magnesium metavanadate (C2/m), under an applied pressure of 2 GPa by PET-MAD-S 1.6 (machine-learned potential) => atomic volume 10.8 Å³/atom; vs lab value: MgV2O6 (C2/m) at ambient pressure: volume = 11.28 Å³/atom (diffraction)
aluminium orthophosphate (I$\bar{4}$), uniaxial [110] strain of +2.4% by AM05 => atomic volume 15.0 Å³/atom; vs lab value: unstrained AlPO4 (P3121): volume = 12.86 Å³/atom (diffraction)
GaSbSeTe2 (Imm2) by rev-vdW-DF2 => atomic volume 28.4 Å³/atom
NbNi$_{3}$ (Pmmn) by r²SCAN => atomic volume 12.0 Å³/atom; vs lab value: volume = 12.32 Å³/atom (diffraction)
Zn$_{4}$S$_{3}$O (Cm), (010) biaxial strain, ε = -1.2% by PBEsol => atomic volume 17.0 Å³/atom
B$_{2}$NSb (Imm2) by rev-vdW-DF2 => atomic volume 14.8 Å³/atom
zinc-blende gallium monoarsenide (F$\bar{4}$3m) by BLYP => atomic volume 25.3 Å³/atom; vs lab value: volume = 22.59 Å³/atom (diffraction)
Hf2WMo2C5 (R-3m), -3% biaxial strain in the (0001) plane by PET-OMat-S (machine-learned potential) => atomic volume 10.8 Å³/atom
HfNiSi2 (Pmn21), -1.5% uniaxial strain along [100] by PBE => atomic volume 14.2 Å³/atom
Pb2SeTe (P2/m), P2/m order by PBE => atomic volume 32.7 Å³/atom
In$_{5}$GaBi$_{6}$ (P$\bar{4}$m2), (100) biaxial strain, ε = +0.75% by PET-OMAD-S (machine-learned potential) => atomic volume 28.6 Å³/atom
RbPbI3 (Cmcm) by PBEsol => atomic volume 42.5 Å³/atom
FeAl (Pm-3m), +2% biaxial strain in the (110) plane by PBEsol => atomic volume 11.9 Å³/atom; vs lab value: unstrained FeAl (Pm-3m): volume = 12.32 Å³/atom (diffraction)
tungstia (P$\bar{4}$2$_{1}$m), (001) biaxial strain, ε = +2% by PBE => atomic volume 14.4 Å³/atom; vs lab value: unstrained WO3 (P21/c): volume = 13.22 Å³/atom (diffraction)
GeBiSbSe$_{4}$ (I$\bar{4}$m2) by PET-OMat-S (machine-learned potential) => atomic volume 27.4 Å³/atom
double perovskite barium yttrium niobate by PBE => atomic volume 15.4 Å³/atom; vs lab value: volume = 14.99 Å³/atom (diffraction)
gallium monoselenide (C2/m) by r²SCAN+D3(BJ) (remark: doubtful) => atomic volume 25.1 Å³/atom; vs lab value: GaSe (P63/mmc): volume = 24.13 Å³/atom (diffraction)
InGa$_{2}$P$_{2}$As (P3m1) by PBEsol => atomic volume 22.6 Å³/atom
ordered GaSb$_{0.75}$P$_{0.25}$ (P$\bar{4}$3m), (001) biaxial strain, ε = +1% by PET-OMat-S (machine-learned potential) => atomic volume 27.9 Å³/atom
ZrNb$_{5}$CN$_{5}$ (P4mm), uniaxial [001] strain of +0.8% by PBEsol => atomic volume 10.9 Å³/atom
Cd$_{3}$HgZn$_{2}$S$_{6}$ (Cm), uniaxial [100] strain of +1.2% by PBE => atomic volume 24.2 Å³/atom
InGa$_{2}$Al$_{2}$P$_{5}$ (R3m), (11$\bar{2}$0) biaxial strain, ε = +3% by PBEsol => atomic volume 22.2 Å³/atom
GaAl2P3 (I-4m2) by MS2 => atomic volume 20.6 Å³/atom
ordered Hf$_{0.25}$Ti$_{0.75}$O$_{2}$ (C2/m), (100) biaxial strain, ε = +3% by PET-OMAD-S (machine-learned potential) => atomic volume 11.1 Å³/atom
hexagonal lanthanum oxysulphide, (11$\bar{2}$0) biaxial strain, ε = +1.2% by optB88-vdW => atomic volume 20.3 Å³/atom; vs lab value: unstrained La2O2S (P-3m1): volume = 19.70 Å³/atom (diffraction)
K$_{2}$GeBr$_{6}$ (P4/mnc) by PET-OMat-S (machine-learned potential) => atomic volume 33.6 Å³/atom
Ca$_{3}$BiTaO$_{7}$ (I4mm), under an applied pressure of 0.5 GPa by vdW-DF-C09 => atomic volume 15.7 Å³/atom
ScAl3O6 (Cm), +1.2% biaxial strain in the (100) plane by WC => atomic volume 10.4 Å³/atom
weberite-type Y$_{3}$TaO$_{7}$ (C222$_{1}$), (001) biaxial strain, ε = +3% by PBEsol => atomic volume 13.6 Å³/atom; vs lab value: unstrained Y3TaO7 (C2221): volume = 13.17 Å³/atom (diffraction)
Ag$_{5}$Pb$_{2}$O$_{6}$ (P$\bar{3}$1m), uniaxial [0001] strain of -2.4% by PBE => atomic volume 15.8 Å³/atom; vs lab value: unstrained Ag5Pb2O6 (P-31m): volume = 15.03 Å³/atom (diffraction)
N-phase sodium metaniobate by LDA => atomic volume 11.8 Å³/atom; vs lab value: volume = 11.93 Å³/atom (84 K, diffraction)
RuNbMo$_{2}$O$_{10}$ (P4mm) by PET-OMat-S (machine-learned potential) => atomic volume 14.0 Å³/atom